First-principles data

Compound & Symmetry & Case & Method & Remark & Result & expt. \\
\hline
wurtzite InAs & - & - & PBE+D3 & - & lowest optical phonon at the zone centre (negative if imaginary) 36.81 cm⁻¹ & - \\
CdHgTe$_2$ & P3m1 & under biaxial strain of -2% in the (0001) plane & GGA-PBEsol & - & lowest optical phonon at the zone centre (negative if imaginary) 21.53 cm⁻¹ & - \\
antifluorite Mg$_2$Sn & Fm$\bar{3}$m & pressurized to 0.5 GPa & GGA-PBEsol & - & lowest optical phonon at the zone centre (negative if imaginary) 194.4 cm⁻¹ & - \\
B2 FeRh & Pm$\bar{3}$m & -4.5% biaxial (001) strain at constant perpendicular cell length & PET-OMat-S (machine-learned potential) & - & lowest optical phonon at the zone centre (negative if imaginary) 238.4 cm⁻¹ & - \\
SnGeSi$_4$ & P3m1 & -1.5% uniaxial deformation along [1$\bar{1}$00] & GFN1-xTB (tight binding) & - & lowest optical phonon at the zone centre (negative if imaginary) 41.54 cm⁻¹ & - \\
Ge$_2$CO$_6$ & C222 & - & MACE-MPA-0 (machine-learned potential) & - & lowest optical phonon at the zone centre (negative if imaginary) -168.1 cm⁻¹ & - \\
GaAl$_4$As$_5$ & Imm2 & uniaxially strained by +1% along [001], zero transverse strain & LDA & - & lowest optical phonon at the zone centre (negative if imaginary) 67.86 cm⁻¹; mean electronic relative permittivity 10.28; long-wavelength refractive index (mean over directions) 3.205 & - \\
HfSeO & - & 2D form, biaxial in-plane strain ε = +0.5% & CHGNet 0.3.0+D3(BJ) (machine-learned potential) & - & lowest optical phonon at the zone centre (negative if imaginary) 143.4 cm⁻¹ & - \\
Mg$_3$Cd & Pm$\bar{3}$m & +1.6% uniaxial deformation along [001] & GGA-PBEsol & - & lowest optical phonon at the zone centre (negative if imaginary) 116.7 cm⁻¹ & - \\
high cristobalite (SiO$_2$) & - & under biaxial strain of +1% in the (111) plane & PET-OMAD-S+D3(BJ) (machine-learned potential) & - & lowest optical phonon at the zone centre (negative if imaginary) -72.48 cm⁻¹ & - \\
ScGeGaTe$_4$ & I$\bar{4}$m2 & - & PET-MAD-S 1.6 (machine-learned potential) & - & lowest optical phonon at the zone centre (negative if imaginary) -99.59 cm⁻¹ & - \\
MgH$_2$O$_2$ & - & 2D form & PBEsol+D3(BJ) & - & lowest optical phonon at the zone centre (negative if imaginary) 278.7 cm⁻¹ & - \\
CdZnSSe & Pmm2 & under biaxial strain of +0.75% in the (100) plane & r²SCAN & - & lowest optical phonon at the zone centre (negative if imaginary) 62.51 cm⁻¹ & - \\
elpasolite cesium silver indium chloride & - & - & PBE+D3(BJ) & - & lowest optical phonon at the zone centre (negative if imaginary) 39.75 cm⁻¹ & - \\
MgSiO$_3$ & C2/m & under biaxial strain of +3% in the (100) plane & MACE-MPA-0 (machine-learned potential) & - & lowest optical phonon at the zone centre (negative if imaginary) 154.9 cm⁻¹ & - \\
Al$_4$PAsSb$_2$ & Cm & - & GGA-PBEsol & - & lowest optical phonon at the zone centre (negative if imaginary) 52.31 cm⁻¹ & - \\
Fe6AlBiN2 & Fm-3m & - & PET-OMat-S (machine-learned potential) & - & lowest optical phonon at the zone centre (negative if imaginary) 64.27 cm⁻¹ & - \\
NiCuAl$_2$ & P4/mmm & - & GGA-PBEsol & - & lowest optical phonon at the zone centre (negative if imaginary) 151.9 cm⁻¹ & - \\
NbS$_2$ & - & 2D form & GGA-PBE & - & lowest optical phonon at the zone centre (negative if imaginary) 218.2 cm⁻¹ & - \\
Fe$_2$CoAu & P4/mmm & - & SevenNet-l3i5 (machine-learned potential) & doubtful: it relaxed to a cell whose proportions differ from the given one's by over 8% & lowest optical phonon at the zone centre (negative if imaginary) 108.5 cm⁻¹ & - \\
GeTiO$_4$ & F$\bar{4}$3m & under biaxial strain of -3% in the (001) plane & GGA-PBE & - & lowest optical phonon at the zone centre (negative if imaginary) -94.32 cm⁻¹; mean electronic relative permittivity 2.651; long-wavelength refractive index (mean over directions) 1.628; birefringence (extraordinary less ordinary index) 0.050 & - \\
L12 Pd$_3$Fe & Pm$\bar{3}$m & - & SevenNet-l3i5 (machine-learned potential) & - & lowest optical phonon at the zone centre (negative if imaginary) 116.8 cm⁻¹ & - \\
BN & - & sheet, +1% biaxial strain in its plane & Tersoff (force field) & - & lowest optical phonon at the zone centre (negative if imaginary) 888.7 cm⁻¹ & - \\
rhombohedral KNbO3 & R3m & -2.4% uniaxial strain along [11-20] & GGA-PBE & - & lowest optical phonon at the zone centre (negative if imaginary) 141.9 cm⁻¹ & - \\
Ni$_4$TiSiO$_8$ & F$\bar{4}$3m & - & MACE-MPA-0 (machine-learned potential) & - & lowest optical phonon at the zone centre (negative if imaginary) 139.2 cm⁻¹ & - \\
Al$_2$NP & R3m & under biaxial strain of +2.4% in the (0001) plane & GGA-PBEsol & - & lowest optical phonon at the zone centre (negative if imaginary) 148.9 cm⁻¹ & - \\
PbSnP$_2$ & R3m & - & PET-OMAD-S+D3(BJ) (machine-learned potential) & - & lowest optical phonon at the zone centre (negative if imaginary) 31.26 cm⁻¹ & - \\
LiCuBi & F-43m & - & vdW-DF-cx & - & lowest optical phonon at the zone centre (negative if imaginary) 131.1 cm⁻¹ & - \\
InGaAlSb$_3$ & P3m1 & +3.6% uniaxial deformation along [11$\bar{2}$0] & MACE-MPA-0 (machine-learned potential) & - & lowest optical phonon at the zone centre (negative if imaginary) 38.00 cm⁻¹ & - \\
Co$_4$GaGe$_3$ & Pmc2$_1$ & - & PET-OMat-S (machine-learned potential) & - & lowest optical phonon at the zone centre (negative if imaginary) 60.92 cm⁻¹ & - \\
Ge3N4 & P31c & - & GGA-PBEsol & - & lowest optical phonon at the zone centre (negative if imaginary) 111.4 cm⁻¹; mean electronic relative permittivity 5.193; long-wavelength refractive index (mean over directions) 2.279; birefringence (extraordinary less ordinary index) -0.011 & Ge3N4 (Fd-3m): refractive index 2.4 (Brillouin scattering combined with laser ultrasonics) \\
Na$_2$HfWO$_6$ & C2 & - & PET-OMat-S (machine-learned potential) & - & lowest optical phonon at the zone centre (negative if imaginary) 92.25 cm⁻¹ & - \\